{"formula": "InBi", "sg": "P4/nmm", "case": "+2.4% biaxial strain in the (110) plane, other dimensions held", "xc": "mBEEF", "computed bandgap energy [eV]": 0.0}
{"formula": "Zn2Cd2S2SeTe", "sg": "C2", "xc": "LAK", "computed bandgap energy [eV]": 1.8}
{"formula": "NbAlSr2O6", "sg": "Fm-3m", "case": "ε_biax = +2.25% in the (111) plane", "xc": "DFT-PBEsol", "computed bandgap energy [eV]": 2.9}
{"formula": "Cr2O", "sg": "Pbcn", "xc": "DFT (LDA)", "computed bandgap energy [eV]": 0.0}
{"formula": "CuLi4Cl5", "sg": "R3m", "xc": "TPSS", "computed bandgap energy [eV]": 2.0}
{"formula": "TaAgO3", "sg": "C2/m", "case": "under 1.5 GPa", "xc": "DFT-r2SCAN", "computed bandgap energy [eV]": 2.1}
{"formula": "IrCo5Ni4", "sg": "P3m1", "case": "at 7.5 GPa", "xc": "DFT-r2SCAN", "computed bandgap energy [eV]": 0.0}
{"formula": "TaFeBa2O6", "sg": "P4/mmm", "xc": "r2SCAN+SOC", "remark": "not the ground state", "computed bandgap energy [eV]": 0.0}
{"formula": "Ru5Nb3Ti2", "sg": "P4/mmm", "xc": "DFT-HSE06", "computed bandgap energy [eV]": 0.0}
{"formula": "C4H4GaI3N2", "sg": "P-1", "case": "-1.2% biaxial strain in the (010) plane", "xc": "HSE06+D3(BJ)", "computed bandgap energy [eV]": 3.3}
{"formula": "Zn4MgSe4Te", "sg": "Imm2", "case": "ε_biax = -3.6% in the (001) plane", "xc": "DFT-HSE06", "computed bandgap energy [eV]": 2.1}
{"formula": "BiAt3", "sg": "R-3", "xc": "HSE06+D3(BJ)", "computed bandgap energy [eV]": 2.3}
{"formula": "BiAlPb2O6", "sg": "Fm-3m", "xc": "r2SCAN+rVV10", "computed bandgap energy [eV]": 0.6}
{"formula": "CaV2O6", "sg": "P4/mmm", "case": "on the lattice of CaTa2O6", "xc": "DFT-PBEsol", "computed bandgap energy [eV]": 0.0}
{"formula": "Ni6AlTe2", "sg": "I4mm", "xc": "DFT-PBEsol", "computed bandgap energy [eV]": 0.0}
{"formula": "Cr2Te2BrI", "sg": "Pmm2", "case": "(010)-layered antiferromagnetic order", "xc": "HSE03", "computed bandgap energy [eV]": 0.0}
{"formula": "Al2In2STe3", "sg": "P3m1", "case": "keeping the In2Ga2STe3 lattice", "xc": "DFT (LDA)", "computed bandgap energy [eV]": 0.3}
{"formula": "Y3Au4As4", "sg": "Immm", "xc": "HISS", "computed bandgap energy [eV]": 0.0}
{"formula": "Be4NaAs3", "sg": "P4/mmm", "xc": "DFT-r2SCAN", "computed bandgap energy [eV]": 0.6}
{"formula": "AlSc5B2N8", "sg": "P3m1", "case": "under 3 GPa", "xc": "DFT-HSE06", "computed bandgap energy [eV]": 2.9}
{"formula": "wolframite-type WMgO4", "sg": "P2/c", "case": "ε_biax = +0.5% in the (001) plane", "xc": "M06-SX", "computed bandgap energy [eV]": 5.6, "lab value": "WMgO4 (P2/c): optical gap 4.17 eV (at an unstated temperature, by ultraviolet–visible spectroscopy, on a sample made by solid-state reaction)"}
{"formula": "BiLuO4", "sg": "P2_1/c", "xc": "DD-RSH-CAM", "computed bandgap energy [eV]": 3.3}
{"formula": "Ga4SnSb2Te", "sg": "Fmm2", "case": "Fmm2 order", "xc": "DFT-r2SCAN", "remark": "doubtful: the gap is so narrow that the bands may be crossed or inverted", "computed bandgap energy [eV]": 0.0}
{"formula": "Cu2Pt3Ba", "sg": "P6/mmm", "xc": "DFT-HSE06", "computed bandgap energy [eV]": 0.0}
{"formula": "LaPo", "sg": "Fm-3m", "xc": "TM", "computed bandgap energy [eV]": 0.0}
{"formula": "PtCu2", "sg": "P-3m1", "xc": "DFT-r2SCAN", "computed bandgap energy [eV]": 0.0}
{"formula": "AuAgLa6O12", "sg": "C2/m", "case": "ε_biax = -1.5% in the (001) plane", "xc": "DFT-HSE06", "computed bandgap energy [eV]": 2.7}
{"formula": "SnTeS4", "sg": "P1", "xc": "evGW0@r2SCAN", "computed bandgap energy [eV]": 1.9}
{"formula": "GeSb2Te4", "case": "two-dimensional (2D) nanosheet, uniaxial strain εxx = +2%, x ∥ shortest lattice vector", "xc": "HSE06@PBE", "computed bandgap energy [eV]": 0.6}
{"formula": "Ta2Mn3Au", "sg": "P63/mmc", "xc": "DFT-HSE06", "computed bandgap energy [eV]": 0.0}
{"formula": "ordered Ge0.5Sn0.5Te", "sg": "P4/mmm", "xc": "LAK", "computed bandgap energy [eV]": 0.0}
{"formula": "HgCuAgGeTe4", "sg": "C2", "case": "C2 atomic arrangement", "xc": "DFT-HSE06", "computed bandgap energy [eV]": 0.0}